First-principles data

According to GW (G0W0@HSE06), BaLiBi (No. 194) has a theoretical smallest direct gap of 1.392 eV.

At the r2SCAN meta-GGA level, RaSrSTe (No. 160) (at the lattice parameters of BaSrSTe) shows a theoretical smallest direct gap of 2.466 eV.

According to r2SCAN meta-GGA, Cs3NaSe4 (Immm) has a theoretical smallest direct gap of 1.329 eV.

According to DFT-LDA, Mg₂Al₂Se₅ (No. 164) has a theoretical smallest direct gap of 1.099 eV.

At the DFT-LDA level, Al₃BNP₃ (No. 8) (+1% (010) biaxial strain) (remark: doubtful: the gap is so narrow that the bands may be crossed or inverted) shows a theoretical smallest direct gap of 0.019 eV.

According to DFT (PBEsol), barium indate (No. 46) (-1% (001) biaxial strain) has a theoretical smallest direct gap of 0.988 eV. Measurements on Ba2In2O5 (Ima2) find an optical gap of 2.94 eV (at an unstated temperature, by diffuse reflectance spectroscopy, on a polycrystal).

According to r2SCAN meta-GGA, Cd₄Be₃S₆Se (No. 160) has a theoretical smallest direct gap of 1.886 eV.

At the HSE06 hybrid DFT level, KBi2NbSe6 (C2/m) shows a theoretical smallest direct gap of 0.652 eV.

According to DD-RSH-CAM, BaCdAsF (No. 129) has a theoretical smallest direct gap of 1.909 eV.

At the LDA+SOC level, lead zirconate (No. 38) ([001] axis strained by +1.5%, remaining dimensions unchanged) shows a theoretical smallest direct gap of 2.704 eV.

According to HSE06 hybrid DFT, In4AlAs5 (Cm) (-0.75% biaxial strain in the (100) plane) has a theoretical smallest direct gap of 0.874 eV, an elastic strain energy of 1.178 meV atom⁻¹ and a half-trace of the in-plane stress tensor (compression negative) of -0.914 GPa.

At the AM05 level, MgMo5S8 (F-43m) (remark: doubtful: the gap is so narrow that the bands may be crossed or inverted) shows a theoretical smallest direct gap of 0.106 eV.

According to DFT-LDA, Ba2Sr4N3H3 (C2/m) (+0.5% biaxial strain in the (010) plane) has a theoretical smallest direct gap of 1.718 eV.

According to HSE06+D3(BJ), Sb₂In₂Se₃Te₃ (No. 160) (remark: doubtful) has a theoretical smallest direct gap of 0.542 eV.

At the CAM-B3LYP level, Hg3Be5S7Se (P3m1) shows a theoretical smallest direct gap of 4.089 eV.

According to HSE06+D3(BJ), CdI2-type SiS2 (P-3m1) has a theoretical smallest direct gap of 2.877 eV and a median of the energy distribution of optical transitions of 7.471 eV.